DFT results

crystal & symmetry & case & theory & remark & V/N [Å³/atom] & expt. \\
\hline
Co$_5$FeTe$_6$ & R$\bar{3}$, #148 & - & DFT-r2SCAN & - & 17.2 & - \\
Al$_4$Cu$_2$PtIr & Cmm2, #35 & - & DFT-r2SCAN & - & 13.5 & - \\
Ge$_3$As$_4$ & P$\bar{4}$3m, #215 & - & PET-OMAD-S (machine-learned potential) & - & 22.7 & - \\
AuNiIr$_4$ & P4/mmm, #123 & - & DFT (LDA) & - & 13.8 & - \\
MgY2F8 & C2/m & +1.5% uniaxial strain along [010] & DFT-PBEsol & - & 13.0 & - \\
ordered In$_{0.25}$Al$_{0.75}$P & P$\bar{4}$m2, #115 & at p = 0.5 GPa & DFT-r2SCAN & - & 21.6 & - \\
CoCrTa$_2$ & I4/mmm, #139 & - & DFT-PBEsol & - & 14.1 & - \\
Ta6Zn2GaAl3 & C2 & - & DFT-r2SCAN & - & 16.2 & - \\
OsV & Pm$\bar{3}$m, #221 & - & DFT (LDA) & - & 13.1 & - \\
MgNi2Sb & Fm-3m & - & DFT-r2SCAN & - & 14.3 & volume = 13.84 Å³/atom (diffraction) \\
Ga$_6$AgPt & P$\bar{6}$m2, #187 & - & DFT-r2SCAN & doubtful: it relaxed to a cell whose proportions differ from the given one's by over 8% & 17.8 & - \\
CdFeRhSc & I$\bar{4}$m2, #119 & - & PET-OMat-S (machine-learned potential) & - & 16.6 & - \\
VCrIr3Fe3 & P-6m2 & - & DFT-PBEsol & doubtful & 12.2 & - \\
zinc blende BeS & - & under uniaxial strain of +1% in the [001] direction & PET-OMat-S (machine-learned potential) & - & 14.6 & - \\
Co$_4$Pd$_3$Ni & C222, #21 & - & PET-OMat-S (machine-learned potential) & - & 12.7 & - \\
LaZrTaO6 & P-31c & - & r²SCAN+D3(BJ)-ATM & - & 14.3 & - \\